Simulation summary

indium yttrium aluminum nitride (InY₂Al₄N₇) in R3m by PET-MAD-S 1.6 (machine-learned potential) => lowest optical phonon at the zone centre (negative if imaginary) -33.80 cm⁻¹
Mn-Ru-Ga compound MnRu₂Ga in R3̄m, (101̄0) plane strained biaxially by -1.5% by HSE12s => density of states within about 0.4 eV of the Fermi level 0.476 states/eV per atom, spin polarisation near the Fermi level -3.21 %, largest spin moment on one atom 4.027 μB
AgCrP2S6 in P2/c by HSE12s (remark: not the ground state) => calculated band gap 2.3 eV; vs observed: optical gap 1.32 eV (300 K, absorption onset from transmission and reflection)
V-Pd compound V₅Pd in P4/mmm, (001) biaxial strain, ε∥ = +1.6%, ε⊥ = 0 by optB88-vdW => density of states within about 0.2 eV of the Fermi level 1.193 states/eV per atom
PbFCl, sheet by GW (G0W0 from r2SCAN) => calculated smallest direct gap 6.582 eV
strontium calcium oxide (SrCaO₂) in R3̄m, (0001) plane strained biaxially by +1% by DFT-HSE06 => strain normal to the (0001) plane -0.557 %
cesium lithium sulfide (CsLi₃S₂) in P4̄m2 by DFT-PBEsol => hole mass (harmonic mean over directions) 1.205 m_e
Pb4Zn2Se3Te3 in C2/m, at 1.5 GPa by DFT-HSE06 => calculated smallest direct gap 1.137 eV